Computed values

Compound, Symmetry, Case, Method, Remark, Result, experiment
Ge2SiN4, "Pm, no. 6", "Al dopant on a Ge site (site 2 of 4), substitution level 1/8", PBEsol+D3(BJ), doubtful: it includes the strain energy of another functional's geometry, substitution energy E_sub -0.83 eV, -
rocksalt SnTe (001) surface, "Fm-3m, no. 225", film thickness 12.6 Å, hybrid DFT (HSE06), "doubtful: the k-points may have missed a band edge, or a crossing of bands", calculated energy gap 0.95 eV, "bulk SnTe (rock salt, Fm-3m): band gap = 0.18 eV"